Calculated properties

crystal  space group  functional  remark  maximum zone-center phonon frequency (no LO-TO splitting) [1/cm]  observed
TlCl  Pm-3m  PET-MAD, harmonic, on a structure that the potential relaxed and DFT didn't  without LO-TO splitting  49  zone-centre TO phonon = 63 cm⁻¹ (infrared reflectivity oscillator fit)
nantokite (CuCl)  -  HSEsol  without LO-TO splitting  170  highest zone-centre phonon = 173 cm⁻¹ (single crystal, 80 K, Raman)